Simulation summary

At the PBEsol level, a (0 1 0) slab of FeB-type YPt (t_film = 6.7 Å) shows an electronic density of states near the Fermi level (within about 0.2 eV) of 0.562 states/eV per atom.
According to PBEsol, the (100) surface of Mg3Zn2O5 (C2/m) (4.3 Å film) has a mean nearest-neighbour distance of 1.888 Å, a film thickness (nucleus to nucleus) of 2.934 Å and a minimum nearest-neighbour distance of 1.857 Å.
At the LDA level, PtNiCuAl3 (R3m) shows an electronic density of states near the Fermi level (within about 0.4 eV) of 0.498 states/eV per atom.
At the PBE+D3(BJ) level, a 2D sheet of InGa3Se4 (Cm) (layer count 2) shows a cleaving energy of 0.30 J/m^2.
At the PBE+U level, W_Ti in anti-CdI2-type dititanium oxide (doped with 25% tungsten) shows an electronic density of states near the Fermi level (within about 0.4 eV) of 0.480 states/eV per atom.
According to HSE06, N_S (site 1 of 5) in Hf2Sn2Se3S5 (P1) (substituted fraction x = 1/10) has a calculated max. energy gap near EF of 0.928 eV and a calculated energy separation between the highest filled and lowest empty states of 0.000 eV.
At the PBEsol+D3(BJ) level, a sheet of BiSb3Te3Se3 shows an ionization potential (IP) of 4.67 eV.
According to RPBE, a (0 1 0) slab of PdNiSi2 (Pmn21) (t_film = 16.1 Å) has an electronic density of states near the Fermi level (within about 0.2 eV) of 0.400 states/eV per atom.
According to HSE06@PBE, rock-salt magnesium selenide has a calculated max. energy gap near EF of 2.693 eV and a calculated energy separation between the highest filled and lowest empty states of 2.693 eV. As measured, MgSe (zinc blende, F-43m) has a band gap of 4.05 eV (300 K).
At the PBEsol level, In3PAsSb (Imm2) shows a unit-cell edge length a of 4.363 Å, a lattice parameter b of 4.364 Å, a lattice parameter c of 18.45 Å, a mass density of 5.409 g/cm³, a mean nearest-neighbour distance of 2.640 Å and a minimum nearest-neighbour distance of 2.589 Å.
At the LAK level, Pt6LiPd3 (Pm) (remark: doubtful: it includes the strain energy of another functional's geometry) shows an energy of mixing ΔE_mix (reference states: Pt3Pd2 and Pt3Li2, both in space group R-3m) of -18.97 meV atom⁻¹.
At the PBE level, TaNbVC2N (Pm) shows an electronic density of states near the Fermi level (within about 0.4 eV) of 0.484 states/eV per atom.
At the PBE level, a (11-20) slab of Ga2PAs (P3m1) (t_film = 5.9 Å) shows an ionization potential (IP) of 5.44 eV.
At the LDA level, the (10-10) surface of AgPd2AuSn2 (P-3m1) (12.1 Å film) (remark: doubtful: it includes the strain energy of another functional's geometry) shows a surface energy γ of 1.30 J/m^2.
At the LDA level, CdZnTe2 (R3m) shows a volume of 30.7 Å^3/atom.
According to SevenNet-l3i5 (machine-learned potential), SnGeSi2O8 (P1) has a compression modulus of 24 GPa.
At the PET-OMat-S+D3(BJ) (machine-learned potential) level, Cd6S3Te2Se (P31m) shows a compression modulus of 49 GPa.
At the PBEsol level, neutral Au_i in SrAu2O4 (I41/a) (vs. pure elements, 28 atoms/cell) shows an energy of formation of 4.90 eV.
According to PBE, Fe_Co (7-fold site) in Co9S8 (nonacobalt octasulfide) (I4/mmm) (substituted fraction x = 1/18) (remark: doubtful) has an electronic density of states near the Fermi level (within about 0.4 eV) of 0.471 states/eV per atom.
According to PBE, O3-NaTiO2 has a unit-cell edge length a of 2.995 Å and a lattice parameter c of 16.63 Å. As measured, NaTiO2 (R-3m) has a = 3.037, c = 16.26 Å (powder XRD).
At the LDA level, a (10-10) slab of ZrTiN2 (R-3m) (t_film = 5.4 Å) (remark: doubtful: it includes the strain energy of another functional's geometry) shows a surface energy γ of 3.19 J/m^2.
At the PBEsol level, the (110) surface of rock-salt TiN (Fm-3m) (7.4 Å film) shows a WF of 3.11 eV. In the lab, TiN (Fm-3m) shows a work function of 4.5 eV (approximate value).
According to r2SCAN, Sc3Ga5BAl3N12 (P31m) has an effective mass of electrons of 0.28 m_0.
According to PBEsol, a (0001) slab of dhcp aluminum (P63/mmc) (t_film = 4.7 Å) has a WF of 4.27 eV. Experiment gives Al (Fm-3m) a work function of 4.28 eV (clean metal electrode).
At the LDA level, a 2D sheet of MoSeTe (R3m) (layer count 2) (remark: doubtful) shows an ionization potential (IP) of 5.71 eV.
At the PET-OMat-S (machine-learned potential) level, a (11-20) slab of GeSi4C (P3m1) (t_film = 3.6 Å) shows a surface energy γ of 0.64 J/m^2.
According to PBE, CoNi2Al3 (P-3m1) has an electronic density of states near the Fermi level (within about 0.4 eV) of 0.583 states/eV per atom.
At the rSCAN level, La3InN (P4/mmm) ((001) biaxial strain, ε∥ = -1.2%) shows an electronic density of states near the Fermi level (within about 0.4 eV) of 0.472 states/eV per atom.
According to MACE-MPA-0 (machine-learned potential), CoPdNi2 (C2/m) has a volume of 12.2 Å^3/atom.
At the r²SCAN+D3(BJ) level, a neutral S vacancy (site 1 of 3) in Hf2SnS6 (P-3m1) (36-atom cell) shows a mean radial shift ⟨Δr⟩ of the defect's first neighbours (negative if inward) of 0.068 Å and a maximum change in position of a host atom of 0.069 Å.
At the revPBE level, a (11-20) slab of InGa2P2Sb (P3m1) (t_film = 8.1 Å) shows a calculated smallest direct gap of 1.215 eV.
At the PBE0@PBE level, the (100) surface of MgZnO2 (Pmn21) (8.3 Å film) shows an ionization potential (IP) of 7.62 eV.